We ran HSE06+D3(BJ) on trigonal HfPt2S2Se4 [#164] (in the unit cell of TiPt2S2Se4) and found that its theoretical band gap is 0.21 eV.
When monoclinic Sr4MgZnSb4 [#8] ((001) plane strained biaxially by -1.5%) is calculated with GW (G₀W₀@PBEsol), the theoretical band gap is 1.27 eV.
When hexagonal GeAs2O7 [#176] (in the unit cell of SiAs2O7) is calculated with DD-r2SCANH, the theoretical band gap is 7.08 eV.
When orthorhombic In4AlP4Sb [#44] is calculated with HSE06 hybrid DFT, the theoretical band gap is 1.10 eV.
We ran HSE06 hybrid DFT on CaPdPtGe2 [I-4m2] and found that its theoretical band gap is 0.00 eV.
When Co6CdCu2Si3 [Cmmm] is calculated with HSE06 hybrid DFT, the theoretical band gap is 0.00 eV.
We ran HSE06 hybrid DFT on orthorhombic Ag2ZnGeS2Se2 [#42] and found that its theoretical band gap is 1.11 eV.
When cubic Tl2SnI6 [#225] is calculated with DFT (PBEsol), the theoretical band gap is 0.00 eV.
We ran HSE06 hybrid DFT on Mg2AuAlTe4 [I-42m] (on the lattice of Mg2AgAlTe4) and found that its theoretical band gap is 1.96 eV.
We ran r2SCAN meta-GGA on C4H12CuN2O4 [P21/c] (at 0.5 GPa) and found that its theoretical band gap is 1.63 eV.
We ran r2SCAN+D3(BJ) on orthorhombic Hf2SSe3 [#42] and found that its theoretical band gap is 0.00 eV. In experiments on Hf2SSe3 (alloy, P-3m1), the band gap is 1.35 eV (300 K, optical absorption edge).
When monoclinic C7H4BrNS [#4] (under 4.5 GPa) is calculated with r2SCAN+D3(BJ), the theoretical band gap is 2.20 eV.